{"formula": "orthorhombic Ba₄O₂TeSe", "sg": "Amm2, No. 38", "xc": "GGA-PBEsol", "volume [Å³/atom]": 31}
{"formula": "In4BNP4", "sg": "R3m", "case": "-1.2% uniaxial strain along [0001]", "xc": "GGA-PBEsol", "volume [Å³/atom]": 20}
{"formula": "CO2", "sg": "P42/mnm", "case": "at 3 GPa", "xc": "r²SCAN+D3(BJ)", "volume [Å³/atom]": 12, "experimental value": "CO2 (Pa-3) at ambient pressure: volume 14.82 Å³/atom (150 K, diffraction)"}
{"formula": "In3GaN3Sb", "sg": "P3m1", "case": "+1% uniaxial strain along [0001]", "xc": "r²SCAN+rVV10", "volume [Å³/atom]": 19}
{"formula": "cubic Cd₂Ca₆N", "sg": "Fm3̄m, No. 225", "case": "biaxially strained by +0.5% in the (111) plane", "xc": "GGA-PBEsol", "volume [Å³/atom]": 28}
{"formula": "orthorhombic SnPb₂SeTe₂", "sg": "Immm, No. 71", "xc": "PET-OMat-S (machine-learned potential)", "volume [Å³/atom]": 33}
{"formula": "SrSb4O6Br2", "sg": "I4/mmm", "case": "-1.5% biaxial strain in the (001) plane", "xc": "HSE06+D3", "volume [Å³/atom]": 18}
{"formula": "orthorhombic FeSrN₂", "sg": "Cmce, No. 64", "case": "biaxially strained by +0.75% in the (100) plane", "xc": "GGA-PBEsol", "volume [Å³/atom]": 14}
{"formula": "tetragonal CaCu₂GeTe₄", "sg": "I4̄2m, No. 121", "xc": "GGA-PBEsol", "volume [Å³/atom]": 30}
{"formula": "trigonal Cu₅NiCo₄", "sg": "P3m1, No. 156", "xc": "GGA-PBEsol", "volume [Å³/atom]": 11}
{"formula": "rhombohedral AgAsSeS", "sg": "R3m, No. 160", "xc": "PET-OMAD-S (machine-learned potential)", "volume [Å³/atom]": 19}
{"formula": "tetragonal CdLi₂SiTe₄", "sg": "I4̄2m, No. 121", "case": "uniaxially strained by -2.25% along [001]", "xc": "PBEsol+D3", "volume [Å³/atom]": 29}
{"formula": "monoclinic W₃TaC₂N₂", "sg": "Cm, No. 8", "case": "uniaxially strained by -1.6% along [001]", "xc": "r²SCAN", "volume [Å³/atom]": 10}
{"formula": "hexagonal ReB₂", "sg": "P6₃/mmc, No. 194", "xc": "HSE", "volume [Å³/atom]": 9}
{"formula": "orthorhombic CF₄", "sg": "Cmc2₁, No. 36", "case": "pressurized to 3 GPa", "xc": "rev-vdW-DF2", "volume [Å³/atom]": 11, "experimental value": "CF4 (C2/c) at ambient pressure: volume 13.28 Å³/atom (diffraction)"}
{"formula": "Pb3Cd2S5", "sg": "C2/m", "xc": "DFT-LDA", "volume [Å³/atom]": 23}
{"formula": "monoclinic Si₅Ge₆C", "sg": "Pm, No. 6", "xc": "HSE", "volume [Å³/atom]": 20}
{"formula": "orthorhombic GeH₃Cl", "sg": "Cmc2₁, No. 36", "case": "pressurized to 4 GPa", "xc": "r²SCAN+D3(BJ)", "volume [Å³/atom]": 13}
{"formula": "alpha-LiIO₃", "case": "uniaxially strained by +1% along [0001]", "xc": "MACE-MPA-0 (machine-learned potential)", "volume [Å³/atom]": 14, "experimental value": "unstrained LiIO3 (P63): volume 13.44 Å³/atom (diffraction)"}
{"formula": "C40 CrSi₂", "sg": "P6₂22, No. 180", "case": "uniaxially strained by +0.5% along [0001]", "xc": "GGA-PBEsol", "volume [Å³/atom]": 12, "experimental value": "unstrained CrSi2 (P6422): volume 12.02 Å³/atom (diffraction)"}
{"formula": "orthorhombic Cd₂MgSSe₂", "sg": "Imm2, No. 44", "xc": "MACE-MPA-0 (machine-learned potential)", "volume [Å³/atom]": 28}
{"formula": "trigonal Pt₂Co₉Fe", "sg": "P3m1, No. 156", "xc": "PET-OMat-S (machine-learned potential)", "volume [Å³/atom]": 12}
{"formula": "InAlS2Se", "sg": "Cmc21", "case": "-1.5% biaxial strain in the (010) plane", "xc": "HSE06+D3", "volume [Å³/atom]": 23}
{"formula": "cubic MnPbNaH₆", "sg": "F4̄3m, No. 216", "xc": "BEEF-vdW", "volume [Å³/atom]": 11}